DFT results

| Crystal | Symmetry | lab value | Theory | Result |
|---|---|---|---|---|
| rock-salt PbTe | Fm-3m | a = 6.46 Å (single crystal, 300 K) | HSEsol | unit cell dimension a 6.441 Å |
| rock-salt NaH | - | a = 4.88 Å (rock salt, X-ray diffraction) | DFT-LDA | unit cell dimension a 4.691 Å |
| theta-Fe4Al13 | C2/m | a = 15.495, b = 8.084, c = 12.491 Å (monoclinic, powder XRD, on the paper's own axes) | optB86b-vdW | unit cell dimension a 15.366 Å; b 7.999 Å; c lattice constant 12.389 Å; lattice angle β 107.69 degrees |
| Heusler Ru2MnGa | Fm-3m | a = 5.992 Å (L21, 298 K) | rev-vdW-DF2 | unit cell dimension a 5.956 Å |
| MAX-phase Cr2AlC | - | a = 2.86, c = 12.8 Å | r2SCAN0 | unit cell dimension a 2.978 Å; c lattice constant 13.337 Å |
| PrScO3 | Pnma | a = 5.78, b = 8.025, c = 5.608 Å (298 K, diffraction, on the paper's own axes) | HSEsol | unit cell dimension a 5.759 Å; b 7.972 Å; c lattice constant 5.567 Å |
| Mn2SiO4 | Pnma | a = 10.6, b = 6.258, c = 4.903 Å (diffraction, on the paper's own axes) | BLYP | unit cell dimension a 10.780 Å; b 6.339 Å; c lattice constant 4.974 Å |
| Er3Al5O12 | Ia-3d | a = 11.971 Å (102 K, diffraction) | BLYP | unit cell dimension a 12.140 Å |
| magnesium sulfide (MgS) | F-43m | a = 5.62 Å (zincblende) | RPBE | unit cell dimension a 5.756 Å |
| Pd2Al intermetallic | Pnma | - | DFT (r2SCAN) | unit cell dimension a 5.424 Å; b 4.071 Å; c lattice constant 7.794 Å |
| CuAs2O4 | P4_2/mbc | a = 8.592, c = 5.573 Å (trippkeite) | optB88-vdW | unit cell dimension a 8.687 Å; c lattice constant 5.622 Å |
| rock-salt YbSe | Fm-3m | a = 5.933 Å (B1) | r2SCANh | unit cell dimension a 5.889 Å |
| Ca4Al6WO16 | I-43m | a = 9.29 Å (diffraction) | hybrid DFT (HSE06) | unit cell dimension a 9.377 Å |
| ZnSeO3 | Pbca | a = 6.225, b = 11.976, c = 7.188 Å (diffraction, on the paper's own axes) | HSE06+D3 | unit cell dimension a 6.172 Å; b 11.970 Å; c lattice constant 7.130 Å |
| Ba3Bi2TeO9 | P-3c1 | a = 6.183, c = 14.864 Å (diffraction) | AM05 | unit cell dimension a 6.201 Å; c lattice constant 14.782 Å |
| Cs2PdSe8 | I41/acd | - | revPBE | unit cell dimension a 15.884 Å; c lattice constant 14.247 Å |
| Au | Fm-3m | a = 4.07 Å (face-centered cubic, 293 K, printed as angstrom, possibly old kX scale) | hybrid DFT (HSE06) | unit cell dimension a 4.126 Å |
| ZrPt intermetallic | Cmcm | - | MS2 | unit cell dimension a 3.410 Å; b 10.326 Å; c lattice constant 4.277 Å |
| FeB-type ZrSi | - | a = 6.968, b = 3.778, c = 5.291 Å (diffraction, on the paper's own axes) | DFT (r2SCAN) | unit cell dimension a 7.006 Å; b 3.794 Å; c lattice constant 5.317 Å |
| C15 ZrMo2 | - | a = 7.589 Å (C15 Laves, polycrystal, X-ray diffraction) | OFR2 | unit cell dimension a 7.558 Å |
| erbium cadmium sulfide (Er2CdS4) | Fd-3m | a = 11.1 Å (experimental value from ICSD) | RPBE | unit cell dimension a 11.346 Å |
| silver palladium oxide (Ag2PdO2) | Immm | a = 3.008, b = 4.555, c = 9.898 Å (diffraction, on the paper's own axes) | r2SCAN+D4 | unit cell dimension a 2.996 Å; b 4.546 Å; c lattice constant 9.856 Å |
| NaCl-type RbBr | - | a = 6.86 Å | vdW-DF-cx | unit cell dimension a 6.892 Å |
| fluorite CdF2 | Fm-3m | a = 5.41 Å (CaF2 type) | revTPSS | unit cell dimension a 5.419 Å |